First-principles data

According to vdW-DF-cx, trigonal VMoBr6 (P-31m, trigonal) has an E_form of -1.02 eV/atom. According to DFT (PBEsol), tetragonal TiNbO4 (I-4m2, tetragonal) has a density of states within about 0.2 eV of the Fermi energy of 0.630 states/eV per atom, a spin polarization near EF of 51.68 % and a maximum spin magnetic moment on a single atom of 0.348 Bohr magnetons. At the DFT (PBEsol) level, monoclinic ordered Co2Hf0.5Zr0.5Si2 (C2/m, monoclinic) (+2% biaxial strain in the (010) plane) shows an average volume per atom of 13.4 Å³ per atom. At the mBJ level, orthorhombic Pb3ZrSn2O9 (Pmm2, orthorhombic) shows an effective mass of electrons of 0.42 m_e. At the DFT (PBE) level, tetragonal SrRuO3 (I4/mcm, tetragonal) (-1.2% biaxial strain in the (001) plane) shows a (001) out-of-plane strain of 1.021 %. At the SevenNet-0 (machine-learned potential) level, tetragonal MgCoNi2C (P4/mmm, tetragonal) shows a lowest ω_opt(Γ) (< 0 if imaginary) of -45.84 cm-1. At the PBE+D3(BJ) level, trigonal ReMoS3Se (P3m1, trigonal) shows a density of states within about 0.2 eV of the Fermi energy of 0.407 states/eV per atom. According to PBE+U, rhombohedral KMnSbO4 (R-3, rhombohedral) has a total magnetic moment per atom of 0.00 μB/atom. According to DFT (PBEsol), tetragonal MnFe2Pt4Ni5 (P4mm, tetragonal) (+3% uniaxial strain along [001]) has a total magnetic moment per atom of 1.17 μB/atom. According to PET-OMat-S (machine-learned potential), triclinic NaMnO2 (P-1, triclinic) has an average volume per atom of 11.3 Å³ per atom. In experiments on NaMnO2 (C2/m), the volume is 10.70 Å³/atom (diffraction). According to HSE06@PBE, HfSnO4 (P4/mmm) (at 12 GPa) has a calculated energy band gap of 2.68 eV. At the DFT (PBEsol) level, tetragonal SrAl2HfO6 (P4/mmm, tetragonal) shows an effective mass of electrons of 0.57 m_e.